Calculated properties

- B20 PtAl, [001] axis strained uniaxially by -2.4%: DFT-HSE06 calculated band gap 0.0 eV [observed: unstrained PtAl (P213): band gap 0 eV (a metal, no gap)]
- C7H6N4S3 (No. 2): HSE06+D3 calculated band gap 2.8 eV
- γ-germanium(IV) nitride, -0.8% isotropic strain within the (110) plane: DFT-r2SCAN volume 10 Å³ per atom
- PdSnF6 (No. 166): DFT-PBEsol formation energy -1.7 eV per atom
- CAsF5N2OTe2 (No. 14): r²SCAN+D3(BJ) calculated smallest direct gap 1.614 eV
- Zr2W3TiC6 (P4mm): PET-OMat-S (machine-learned potential) shear modulus (Hill average) 158.0 GPa, Young's modulus (Hill average) 398.7 GPa, elastic constant C11 473.4 GPa, elastic constant C12 221.1 GPa, elastic constant C13 126.6 GPa, elastic constant C33 614.7 GPa
- Sc2SeTe2 (No. 160), -1.2% isotropic strain within the (0001) plane: r²SCAN+rVV10 volume 27 Å³ per atom
- K2YBiS4 (P2/m): DFT-HSE06 calculated band gap 2.8 eV
- Ti5TaSb2 (No. 115), [001] axis strained uniaxially by -1%: DFT-r2SCAN (remark: doubtful: the average over energy may be far from the value at the Fermi level itself, and can even change the other way) density of states within about 0.2 eV of the Fermi level 1.472 states/eV per atom
- Hf2Zn3Si (Fmmm): r²SCAN+SOC density of states within about 0.4 eV of the Fermi level 0.297 states/eV per atom
- HfTiS3Se (Pm), on the lattice of HfZrS3Se: rev-vdW-DF2 (remark: doubtful: the gap is so narrow that the bands may be inverted) mean electron effective mass 0.68 electron masses
- NiAs-type MgSe (P63/mmc): DFT-HSE06 volume 20 Å³ per atom
- Tl2LiAgBr2Cl2 (No. 25): vdW-DF3-opt1 (remark: doubtful: it includes the strain energy of another functional's geometry) formation energy -1.1 eV per atom
- Sc2SnN (No. 194): DFT-HSE06 (remark: doubtful: it includes the strain energy of another functional's geometry) formation energy -1.4 eV per atom
- TaMo2B2 (No. 127): MVS density of states within about 0.2 eV of the Fermi level 0.467 states/eV per atom
- Ti8Fe6CoIr (No. 139): PET-OMat-S (machine-learned potential) (remark: without LO-TO splitting) highest zone-center phonon frequency 348 cm⁻¹
- Zr2AgNiCu2In2 (No. 115): DFT (LDA) (remark: doubtful: it includes the strain energy of another functional's geometry) formation energy -0.3 eV per atom
- SrMgZnSi2 (No. 131): DFT-r2SCAN density of states within about 0.4 eV of the Fermi level 0.265 states/eV per atom, energy relative to the I-4m2 order 11.30 meV/atom
- stannite CZGSe (No. 121): HSEsol calculated smallest direct gap 0.753 eV [observed: Cu2ZnGeSe4 (I-4): band gap 1.38 eV (powder, diffuse reflectance)]
- Sn3ZrSSe7 (No. 8): rev-vdW-DF2 (remark: doubtful: the gap is so narrow that the bands may be crossed or inverted) calculated band gap 0.0 eV
- WTiIr2O8 (No. 35), +1% isotropic strain within the (100) plane: DFT-r2SCAN lattice constant a 6.600 Å, lattice constant b 6.788 Å, lattice constant c 5.975 Å, density 9.233 g/cm³, mean distance to the nearest neighbour 1.935 Å, shortest distance from O to its first shell of neighbours 1.867 Å
- WRhNiAg (No. 99): DFT-r2SCAN density of states within about 0.2 eV of the Fermi level 1.193 states/eV per atom, mean Fermi velocity 2.770 10⁵ m/s
- Al6Sb5As (No. 8): DFT-PBEsol formation energy -0.2 eV per atom
- scandium monotelluride (No. 194), +1.5% biaxial strain in (10-10), no Poisson relaxation: DFT-r2SCAN calculated band gap 0.0 eV
- Fe5GaAl2 (No. 123): DFT-PBEsol density of states within about 0.4 eV of the Fermi level 1.050 states/eV per atom, spin polarisation near the Fermi level -28.07 %, largest spin moment on one atom 2.197 μB
- In3N2Sb (No. 157), [0001] axis strained uniaxially by -1%: DFT-PBEsol volume 21 Å³ per atom
- CaCuFeP2 (No. 119): DFT-PBEsol (remark: not the ground state) net magnetic moment 0.3 μB per atom
- TaAlF5 (Immm): DFT-PBEsol (remark: doubtful: a missing or small moment may come from starting with too little spin, or none) volume 13 Å³ per atom
- CaLa2O4 (No. 227): SCAN calculated band gap 4.3 eV
- W2Co2Ni3 (No. 65): r²SCAN+rVV10 net magnetic moment 0.8 μB per atom
- CdZn3Se3Te (Imm2): GAM hole mass (harmonic mean over directions) 0.203 m_e, energy relative to the R3m order 2.532 meV/atom
- Pd2NiIn (No. 123): MACE-MPA-0 (machine-learned potential) volume 15 Å³ per atom